Task: estimate the r2SCAN+rVV10 result for LaCu(CO3)2 (space group P21) (no spin).
Answer: atomic volume 12.5 Å³ per atom

Task: estimate the DFT (r2SCAN) result for strontium cobalt phosphide (Sr5CoP4) (space group Pnma, #62).
Answer: D_calc 3.87 g/cm3, energy relative to competing phases 12 meV/atom and crystal binding energy relative to isolated atoms 3.87 eV/atom

Task: estimate the DFT (r2SCAN) result for ruthenium aluminum silicide (RuAl2Si) (space group Cmcm, #63).
Answer: atomic volume 14.5 Å³ per atom

Q: What does r2SCAN+rVV10 give for ordered MgTe0.5Se0.5 (space group P-4m2, #115)?
A: The ΔE_f is -1.22 eV/atom.

Task: estimate the r2SCAN+U result for LuCr2Mo5O12 (space group R3).
Answer: calculated minimum direct band gap 2.72 eV

Task: estimate the r2SCAN+rVV10 result for hafnium indium bismuth selenide (HfInBiSe) (space group Cm, #8) (no spin).
Answer: D_calc 9.65 g/cm3, crystal binding energy relative to isolated atoms 4.32 eV/atom and N(E_F) 0.18 per eV per atom

Q: What does DFT (r2SCAN) give for ytterbium copper oxide (YbCuO2) (space group P4/mmm, #123) (along: 0 0 1)?
A: The ideal tensile strength in the [001] direction is 37.4 GPa and the tensile strain at maximum stress is 44 %.

Q: What does DFT (r2SCAN) give for the (010) surface of LaWO3 (space group Pnma) (remark: may be polar)?
A: The specific surface energy is 1.46 J/m2.

Task: estimate the hybrid DFT (HSE06) result for B1 F1 Mg2 N2 (space group R-3m, #166).
Answer: calculated minimum direct band gap 4.28 eV

Q: What does DFT (r2SCAN) give for W4Zn3 (space group Cm)?
A: The D_calc is 14.56 g/cm3, the energy relative to competing phases is 17 meV/atom, the crystal binding energy relative to isolated atoms is 5.17 eV/atom and the N(E_F) is 0.31 per eV per atom.

Q: What does r2SCAN+U give for lanthanum nickel indium oxide (La2NiInO6) (space group Pc, #7) (remark: the magnetic order is undecided)?
A: The total magnetic moment per atom is 0.10 μB per atom.

Task: estimate the r2SCAN+rVV10 result for O7 P1 Tm1 W1 (space group P21, #4).
Answer: D_calc 6.53 g/cm3 and energy relative to competing phases 72 meV/atom

Task: estimate the r2SCAN+rVV10 result for PbBiTe3 (space group R-3).
Answer: D_calc 7.32 g/cm3, energy relative to competing phases 216 meV/atom, crystal binding energy relative to isolated atoms 2.75 eV/atom and N(E_F) 0.05 per eV per atom

Task: estimate the r2SCAN+U result for the (01-12) surface of strontium manganese fluoride (SrMnF6) (space group R-3, #148).
Answer: valence band maximum below the vacuum level 9.63 eV

Task: estimate the r2SCAN+U result for barium manganese iron oxide (BaMnFe4O8) (space group P31c, #159).
Answer: bulk modulus B 140 GPa

Task: estimate the DFT (r2SCAN) result for Cr1 O6 Ru1 Sm1 Sr1 (space group P2/c, #13) (remark: 4f moments left out).
Answer: highest magnetic moment on any atom 2.27 Bohr magnetons, volume magnetization μ_0M 0.00 T and energy advantage of parallel spin alignment over the best alternative arrangement -92.8 meV per magnetic atom

Q: What does hybrid DFT (HSE06) give for La2 Mn2 O4 P2 Th1 (space group I4/mmm, #139)?
A: The atomic volume is 17.4 Å³ per atom.

Q: What does DFT (r2SCAN) give for cesium beryllium vanadium sulfide (CsBeVS3) (space group C2221, #20)?
A: The ΔE_f is -1.20 eV/atom.

Q: What does r2SCAN+rVV10 give for ZnSc2Se4 spinel?
A: The ΔE_f is -1.63 eV/atom.

Task: estimate the DFT (r2SCAN) result for thallium titanium oxide (Tl4TiO4) (space group P21/m, #11).
Answer: ΔE_f -1.59 eV/atom

Experimentally, MnRuAs (P-62m) has a saturation moment per atom of 1.32 μB (powder, saturation magnetization).
Q: What does DFT (r2SCAN) give for manganese ruthenium arsenide (MnRuAs) (space group Pnma, #62)?
A: The highest magnetic moment on any atom is 3.96 Bohr magnetons, the volume magnetization μ_0M is 0.00 T, the unsigned degree of spin polarisation at E_F is 0.00 % and the energy advantage of parallel spin alignment over the best alternative arrangement is -18.8 meV per magnetic atom.

Q: What does r2SCAN+rVV10 give for gallium molybdenum oxide (Ga2MoO6) (space group P21/c, #14)?
A: The calculated minimum direct band gap is 2.83 eV.

Task: estimate the r2SCAN+U+rVV10 result for iron tungsten chloride (FeWCl6) (space group P-31m, #162).
Answer: ΔE_f -1.05 eV/atom

Task: estimate the DFT (r2SCAN) result for Be5C2H2 (space group P63mc, #186).
Answer: calculated E_g 0.00 eV

Task: estimate the DFT (r2SCAN) result for the (116) surface of Mn3Al5 (space group I4/mmm).
Answer: specific surface energy 1.49 J/m2

Q: What does r2SCAN+rVV10 give for As2 Te1 Zr2 (space group P4/nmm, #129)?
A: The atomic volume is 22.4 Å³ per atom.

Q: What does DFT (r2SCAN) give for intermetallic CrAg (space group P4/nmm, #129)?
A: The ΔE_f is 0.03 eV/atom.

Q: What does DFT (r2SCAN) give for intermetallic CoNiIr3In2 (space group P1, #1) (remark: the magnetic order is undecided)?
A: The highest magnetic moment on any atom is 2.09 Bohr magnetons, the volume magnetization μ_0M is 0.30 T, the unsigned degree of spin polarisation at E_F is 18 % and the energy advantage of parallel spin alignment over the best alternative arrangement is 0.0 meV per magnetic atom.

In experiments on MnTiO3 (R-3), the formation enthalpy is -1354 kJ/mol (298 K).
Task: estimate the DFT (r2SCAN) result for MnTiO3 (space group R3c).
Answer: ΔE_f -2.79 eV/atom

Q: What does DFT (r2SCAN) give for the Ca2 Ge2 Mn1 O12 Sr2 Ti1 (110) surface (space group P1, #1)?
A: The specific surface energy is 1.28 J/m2.

Task: estimate the r2SCAN+U result for NiO2 (space group R-3m).
Answer: atomic volume 10.3 Å³ per atom

Task: estimate the r2SCAN+U result for beryllium titanium oxide (BeTi2O4) (space group P21/c, #14).
Answer: bulk modulus B 197 GPa